Simulation summary

HSE06+D3(BJ) run on MgTe (space group R-3m, rhombohedral), +0.5% equibiaxial strain in (0001) finished: calculated lowest direct band-gap energy E_dir = 2.822 eV; vs expt.: unstrained MgTe (zincblende, F-43m): band gap 3.4 eV (direct, low temperature)
PET-OMat-S (machine-learned potential) run on In5As2Sb3 (space group Imm2, orthorhombic) finished: bulk modulus = 40 GPa
DFT-PBEsol run on tetragonal MoB finished: formation energy per atom = -0.6 eV/atom; vs expt.: formation enthalpy -103.9 kJ/mol, or -0.5384 eV/atom (powder, 298 K)
DFT-r2SCAN run on Zr3NiAuCuAl3 (space group P-6, hexagonal) finished: calculated band gap = 0.0 eV
PET-OMAD-S (machine-learned potential) run on Cu2HgIn2Se3S2 (space group Cm, monoclinic) finished: polycrystalline shear modulus in the Voigt-Reuss-Hill approximation = 19.90 GPa, Young's modulus E in the Hill approximation = 53.87 GPa, highest zone-center phonon frequency of the computed cell = 309.7 cm^-1, mixing enthalpy with respect to Cm Cu2HgIn2S5 and Cm Cu2HgIn2Se5 = -0.666 meV atom⁻¹, ν (Hill average) = 0.354, longitudinal sound speed in the polycrystalline material = 3.804 km s⁻¹
DFT-HSE06 run on CdHgS2 (space group P-4m2, tetragonal), under 2 GPa pressure finished: cell parameter a = 4.136 Å, cell parameter along the c axis = 11.66 Å, density = 6.279 g/cm3, average nearest-neighbour interatomic distance = 2.528 Å, min. Cd–1NN distance = 2.522 Å, d_max from Cd to its first coordination shell = 2.524 Å
DFT-HSE06 run on Al4SbPBi2 (space group I-4, tetragonal) finished: atomic volume = 28 Å³/atom
PET-OMAD-S (machine-learned potential) run on InAl5As4P2 (space group P3m1, trigonal) finished: bulk modulus = 70 GPa